{"formula": "dicalcium nitride hydride (Ca2NH)", "sg": "P-3m1", "case": "(10-10) facet, 9.0 Å film", "xc": "DFT (PBEsol)", "minimum nearest-neighbour distance [angstrom]": 2.263}
{"formula": "Si2CGe", "sg": "P63mc", "case": "N substituting for C, 1 in 8", "xc": "PBE+D3", "remark": "doubtful: it includes the strain energy of another functional's geometry", "substitution energy E_sub [eV]": -0.13}
{"formula": "sinoite (disilicon dinitride oxide)", "xc": "PBE0@PBE", "calculated Eg (direct) [eV]": 7.258}
{"formula": "MoSSe", "sg": "P-1", "case": "substitutional tin impurity at the molybdenum site (SnMo) (site 1 of 2), 1 in 8", "xc": "vdW-DF-cx", "remark": "doubtful: it includes the strain energy of another functional's geometry", "substitution energy E_sub [eV]": 4.90}
{"formula": "Zr2PtCu", "case": "(110) film, about 9 Å thick, with Au for the outermost Cu", "xc": "DFT (PBEsol)", "average distance from each atom to its closest neighbor [angstrom]": 2.764, "out-of-plane distance between the outermost atoms [angstrom]": 7.426, "substituent–host nearest-neighbor distance in the film [angstrom]": 2.812}
{"formula": "TiCo2Al", "sg": "P4/mmm", "xc": "DFT (PBE)", "magnetic moment per atom [Bohr magnetons per atom]": 0.26, "observed": "TiCo2Al (Fm-3m): saturation moment per atom = 0.1875 μB (5 K, SQUID magnetometry)"}
{"formula": "ε-Ag3Sn", "case": "(100) facet, 9.6 Å film", "xc": "DFT (PBEsol)", "average distance from each atom to its closest neighbor [angstrom]": 2.900, "z_max − z_min of the slab's atomic positions [angstrom]": 7.288, "minimum nearest-neighbour distance [angstrom]": 2.881}
{"formula": "ordered Al1.5Ga0.5O3", "sg": "R-3", "case": "neutral gallium-site vacancy (VGa), 40-atom cell, from the pure elements", "xc": "MACE-MPA-0 (machine-learned potential)", "defect formation enthalpy ΔHf [eV]": 8.72}
{"formula": "ordered WTe0.25S1.75", "case": "freestanding sheet", "xc": "DFT (PBE)", "remark": "doubtful", "electron affinity χ [eV]": 5.48}
{"formula": "Pb6SnGeI16", "case": "freestanding sheet", "xc": "HSE06 hybrid DFT", "calculated electronic band gap [eV]": 2.82}
{"formula": "lacunar spinel V4GaS8", "sg": "F-43m", "case": "(001) facet, 9.6 Å film", "xc": "DFT (PBEsol)", "magnetic moment per atom [Bohr magnetons per atom]": 0.23}
{"formula": "Ba3Sr3Pb2O2", "sg": "P-4m2", "xc": "DFT (PBE)", "bulk modulus B0 [GPa]": 37}